MEAM (force field) predicts that Al3 Fe4 in I4/mmm, tetragonal has a volume per atom of 12.5 A^3/atom.
DFT-PBEsol predicts that Au2 Ga2 S3 Se1 in Cm, monoclinic has a volume per atom of 23.8 A^3/atom.
PET-MAD-S 1.6 (machine-learned potential) predicts that GaAl3BAs5 in R3m (+1.5% biaxial strain in the (0001) plane) has a volume per atom of 21.6 A^3/atom.
HSE12s predicts that Ag1 S2 Y1 in P-42<sub>1</sub>m, tetragonal has a volume per atom of 21.9 A^3/atom.
DFT-PBEsol predicts that In2 N1 Zr2 in R-3m, rhombohedral has a volume per atom of 18.8 A^3/atom.
PET-OMat-S (machine-learned potential) predicts that Fe2Pt3Mn in C2/m (remark: not the ground state) has a volume per atom of 14.3 A^3/atom.
Measurements on PdTe2 (P-3m1) find a volume of 23.90 Å³/atom (113 K, diffraction). AM05 gives PdTe2 in P-3m1 a volume per atom of 24.3 A^3/atom.
HSE03 gives Cl5 Cs2 Zn1 in P4/mmm, tetragonal a volume per atom of 33.2 A^3/atom.
DFT-PBEsol gives Au1 Pd2 in C2/c, monoclinic a volume per atom of 15.4 A^3/atom.
As measured, AgInSe2 (I-42d) has a volume of 27.27 Å³/atom (diffraction). DFT (r2SCAN) gives chalcopyrite AgInSe<sub>2</sub> a volume per atom of 28.1 A^3/atom.
HSE06+D3 predicts that Al2 Br6 Pb1 in R3, rhombohedral has a volume per atom of 35.7 A^3/atom.
DFT (r2SCAN) predicts that Cl2 Fr2 K2 O1 in I4/mmm, tetragonal has a volume per atom of 34.3 A^3/atom.
DFT (LDA) predicts that Au1 Ba1 Cu1 in P-6m2, hexagonal has a volume per atom of 24.5 A^3/atom.
DFT (r2SCAN) gives F1 Li4 N1 in R-3m, rhombohedral a volume per atom of 9.8 A^3/atom.
DFT (LDA) gives Ba1 F6 Sn1 in R-3m, rhombohedral (+2% [11-20] uniaxial strain) a volume per atom of 14.3 A^3/atom.
PET-OMAD-S+D3(BJ) (machine-learned potential) gives ordered Mg<sub>0.5</sub>Hg<sub>0.5</sub>S in R3m, rhombohedral (under an applied pressure of 3 GPa) a volume per atom of 22.1 A^3/atom.
vdW-DF-cx predicts that BiSeCl in P63mc has a volume per atom of 29.4 A^3/atom.
In the lab, unstrained InN (P63mc) shows a volume of 15.39 Å³/atom (diffraction). DFT-PBEsol predicts that wurtzite InN in P63mc (-4.5% biaxial strain in the (10-10) plane) has a volume per atom of 14.8 A^3/atom.
SevenNet-0 (machine-learned potential) predicts that Mg3 S3 Se2 Zn2 in R3m, rhombohedral has a volume per atom of 23.3 A^3/atom.
DFT (LDA) gives Al1 Ga1 O2 S2 Zn1 in C2, monoclinic ((001) in-plane biaxial strain of -1%) a volume per atom of 15.5 A^3/atom.
r2SCAN+rVV10 gives PbSn4SeTe4 in I4mm a volume per atom of 31.5 A^3/atom.
DFT-PBEsol gives Be1 Cu2 S3 Se1 Sn1 in P1, triclinic a volume per atom of 18.7 A^3/atom.
MS1 gives YInAl2N4 in I-4 a volume per atom of 13.3 A^3/atom.
PET-OMAD-S (machine-learned potential) gives Ca1 Sb1 Sr1 in I4/mmm, tetragonal a volume per atom of 33.3 A^3/atom.
PET-MAD-S 1.6+D3(BJ) (machine-learned potential) gives Ag1 F8 Sc1 Sr2 in I4/mmm, tetragonal a volume per atom of 14.2 A^3/atom.
HISS gives Al1 As1 In3 P2 Sb1 in P1, triclinic (+2% [010] uniaxial strain) a volume per atom of 26.7 A^3/atom.
hybrid DFT (HSE06) gives Ga4SnSb2Te in I-42m (at 4 GPa) a volume per atom of 27.5 A^3/atom.
DFT-PBEsol predicts that As1 In7 N2 P4 in R3m, rhombohedral (-0.75% [11-20] uniaxial strain) has a volume per atom of 22.7 A^3/atom.
r2SCAN+D3(BJ)-ATM+SOC predicts that H1 Li1 S1 Zn1 in R-3m, rhombohedral has a volume per atom of 14.2 A^3/atom.
DFT (r2SCAN) gives Cu5 Ga1 in Cmmm, orthorhombic a volume per atom of 11.9 A^3/atom.
GFN1-xTB (tight binding) gives In5PAs3Sb in R3m a volume per atom of 28.9 A^3/atom.
In the lab, LuTaO4 (P2/c) shows a volume of 11.92 Å³/atom (diffraction). DFT (r2SCAN) predicts that M'-LuTaO<sub>4</sub> in P2/c, monoclinic has a volume per atom of 12.0 A^3/atom.